monoclinic Sr2MgSn3 in Cm; HSE06; density of states within about 0.2 eV of the Fermi energy: 0.169 states/eV per atom
orthorhombic MoCr2Ge in Ama2, -2% biaxial strain in the (010) plane; r²SCAN; lattice parameter a: 4.565 angstrom; b-axis lattice constant: 6.769 angstrom; lattice parameter c: 6.537 angstrom; density ρ: 8.963 g/cc; average nearest-neighbor distance: 2.376 angstrom; smallest first-neighbour distance of molybdenum: 2.338 angstrom
cubic ZrNi4Sb in F-43m, +2.4% biaxial strain in the (001) plane, other dimensions held; PBEsol+DMFT; largest long-lived d-shell local moment in the paramagnetic state: 0.142 μ_B; highest instantaneous on-site magnetic moment of the d electrons: 1.012 μ_B; quasiparticle mass renormalization: 1.625
RbCuGaF6 in P312; rSCAN; net magnetic moment μ: 0.1 μ_B/atom
trigonal KCdCrBr6 in P312; r2SCAN+SOC; net magnetic moment μ: 0.3 μ_B/atom
trigonal Hf4SnS4Se6 in P3m1; LC-ωPBE; calculated VBM–CBM gap: 5.5 eV
pyrochlore yttrium ruthenate, -3% biaxial strain in the (001) plane, other dimensions held; PBEsol; net magnetic moment μ: 0.1 μ_B/atom
CaCoNi2Ga4 in R-3m, +0.75% biaxial strain in the (10-10) plane; r²SCAN; strain along the (10-10) plane normal: -0.567 %
orthorhombic Co2AlSn in Cmcm; r²SCAN; net magnetic moment μ: 0.3 μ_B/atom
tetragonal LaVSe4 in I4_1/a; r²SCAN; density ρ: 5.125 g/cc; average nearest-neighbor distance: 2.419 angstrom; lattice parameter a: 6.547 angstrom; lattice parameter c: 15.29 angstrom; average first-shell bond length around the Se site: 2.283 angstrom
tetragonal Ti2Mn2Pd2AlGe in P-4m2; r²SCAN; average volume per atom: 14 Å^3/atom
β-ZrSi in Cmcm, +1.5% uniaxial strain along [100]; HISS; average volume per atom: 17 Å^3/atom [experimental value: unstrained ZrSi (Cmcm): volume 17.49 Å³/atom (diffraction)]
monoclinic Nb2Mo3Se10 in Cm, at 2 GPa; GFN1-xTB (tight binding) (remark: doubtful: the average over energy may be far from the value at the Fermi level itself, and can even change the other way); density of states within about 0.4 eV of the Fermi energy: 0.629 states/eV per atom
cubic Cs2RbRhO6 in Fm-3m, +1% biaxial strain in the (001) plane; r²SCAN; density ρ: 4.691 g/cc; average nearest-neighbor distance: 2.225 angstrom; smallest first-neighbour distance of rubidium: 2.709 angstrom; longest Rb bond length in the first coordination shell: 2.764 angstrom; strain along the (001) plane normal: -0.332 %
rhombohedral Ca2PbBiO6 in R3, -1% biaxial strain in the (10-10) plane; PBEsol; average volume per atom: 14 Å^3/atom
tetragonal Co4Ni3 in I4/mmm; PET-OMat-S (machine-learned potential); Voigt–Reuss–Hill shear modulus: 96.43 GPa; aggregate Young's modulus Y (VRH): 245.1 GPa; C11: 341.9 GPa; C12: 58.58 GPa; C13: 138.2 GPa; C33: 251.8 GPa
Sc6Al2O in Fm-3m; r²SCAN; incompressibility: 84 GPa
rhombohedral KDyO2 in R-3m; PBEsol; mean carrier speed at the Fermi energy: 0.476 10⁵ m/s; near-E_F spin polarization: -100 %; maximum local spin moment: 4.810 μ_B
PtAl in P63/mmc; HSE06; density of states within about 0.2 eV of the Fermi energy: 0.185 states/eV per atom; mean carrier speed at the Fermi energy: 12.79 10⁵ m/s
monoclinic CoSb2MnO6 in C2/c; PBE+U; calculated gap between occupied and unoccupied bands at the sampled k-points (may overestimate the band gap, reported as 0 below 0.1 eV): 0.22 eV
monoclinic AlBiS in C2/m, on the lattice of InBiS; MS1; calculated direct gap E_g,dir: 1.123 eV
tetragonal Ba2HfGeO6 in P4/mmm, +1% uniaxial strain along [100]; PBEsol; average volume per atom: 13 Å^3/atom
Cs6TaNbSe8 in P-43m, on the lattice of Cs6TaNbPo8; r²SCAN; average nearest-neighbor distance: 2.956 angstrom; average first-shell bond length around the Se site: 2.423 angstrom
orthorhombic V6Cu3Ag in Amm2, -2% biaxial strain in the (100) plane; vdW-DF2; density of states within about 0.2 eV of the Fermi energy: 0.787 states/eV per atom